DFT results

Crystal & Symmetry & Method & Remark & Highest optical phonon frequency at Γ [1/cm] & measured \\
\hline
Ta4AlC3 & P63/mmc & vdW-DF2 & without LO-TO splitting & 652 & highest zone-centre phonon 685 cm⁻¹ (α, highest Raman-active mode, E1g, Raman spectroscopy) \\
zinc blende copper(I) bromide & - & PET-OMat, harmonic, on a structure that the potential relaxed and DFT didn't & without LO-TO splitting & 124 & highest zone-centre phonon 135 cm⁻¹ (77 K, inelastic neutron scattering) \\
NdGaO3 & Pnma & vdW-DF2 & without LO-TO splitting & 581 & - \\
rock salt calcium oxide & - & r2SCAN+D3 & without LO-TO splitting & 293 & highest zone-centre phonon 295 cm⁻¹ (infrared dielectric response) \\
xenotime terbium phosphate & - & r2SCAN, harmonic & without LO-TO splitting & 1056 & highest zone-centre phonon 1048 cm⁻¹ (295 K, micro-Raman) \\
zinc-blende ZnSe & F-43m & HSE06+D3 & without LO-TO splitting & 218 & highest zone-centre phonon 205 cm⁻¹ (zinc blende, powder, 300 K, Raman scattering) \\
wurtzite GaN & P63mc & AM05 & without LO-TO splitting & 678 & highest zone-centre phonon 692 cm⁻¹ (300 K, inelastic x-ray scattering) \\
monoclinic F$_6$GdK$_3$ & No. 14 & optB86b-vdW & without LO-TO splitting & 451 & - \\